Simulation summary

HSE06+D3 gives Mn3B4 in Immm a lattice parameter a of 2.923 angstrom, a b lattice parameter of 3.022 angstrom and a c of 12.865 angstrom. When it is measured, a = 2.96, b = 3.032, c = 12.86 Å (diffraction, on the paper's own axes). r²SCAN+D3 predicts that Pb3O4 in P42/mbc has a lattice parameter a of 8.835 angstrom and a c of 6.606 angstrom. Measurements on it find a = 8.788, c = 6.551 Å. RPBE predicts that InAlP2 in I-42d has a lattice parameter a of 5.776 angstrom and a c of 11.494 angstrom. PBE+D3 predicts that Cs3Sb2Br9 in P-3m1 has a lattice parameter a of 7.902 angstrom and a c of 9.743 angstrom. When it is measured, a = 7.93, c = 9.716 Å. vdW-DF2 gives shandite-type Co3Sn2S2 a lattice parameter a of 5.634 angstrom and a c of 13.575 angstrom. When Co3Sn2S2 (R-3m) is measured, a = 5.369, c = 13.179 Å (shandite, hexagonal setting, powder XRD). revPBE+D3 gives MgZn2-type ScFe2 a lattice parameter a of 4.838 angstrom and a c of 7.940 angstrom. Experiment gives ScFe2 (P63/mmc) a = 4.954, c = 8.104 Å (powder, energy-dispersive XRD at zero pressure). PBE0 gives cubic Cs2SnBr6 a lattice parameter a of 11.141 angstrom. Experiment gives Cs2SnBr6 (Fm-3m) a = 10.79 Å (J1_1 (K2PtCl6 type), diffraction). HSEsol gives FeB-type YPt a lattice parameter a of 6.923 angstrom, a b lattice parameter of 4.507 angstrom and a c of 5.496 angstrom. optB86b-vdW predicts that PrPt2 in Fd-3m has a lattice parameter a of 7.779 angstrom. Experimentally, it has a = 7.709 Å. r²SCAN+D4 gives α-NaFeO2-type KBiSe2 a lattice parameter a of 4.265 angstrom and a c of 22.977 angstrom. Experimentally, it has a = 4.264, c = 23.029 Å (298 K, synchrotron powder diffraction). HSEsol predicts that delafossite LaCuO2 in R-3m has a lattice parameter a of 3.809 angstrom and a c of 16.831 angstrom. Experiment gives it a = 3.833, c = 17.092 Å (delafossite). BLYP gives RuIn3 in P42/mnm a lattice parameter a of 7.217 angstrom and a c of 7.576 angstrom. As measured, it has a = 6.995, c = 7.236 Å (powder X-ray diffraction). r²SCANh predicts that α-MnS in Fm-3m has a lattice parameter a of 5.194 angstrom. In experiments on MnS (Fm-3m), a = 5.22 Å (α, cF8). MS2 gives TmPt2 in Fd-3m a lattice parameter a of 7.529 angstrom. In experiments on TmPt2 (Fd-3m), a = 7.556 Å (MgCu2 type (C15)). r²SCAN+D4 gives LiGaO2 in Pna21 a lattice parameter a of 5.378 angstrom, a b lattice parameter of 6.323 angstrom and a c of 4.986 angstrom. In the lab, it shows a = 5.406, b = 6.38, c = 5.013 Å (beta, orthorhombic, Pna2_1 setting, X-ray powder diffraction, on the paper's own axes). r²SCAN0 gives griceite (LiF) a lattice parameter a of 3.957 angstrom. When it is measured, a = 4.02 Å (X-ray diffraction).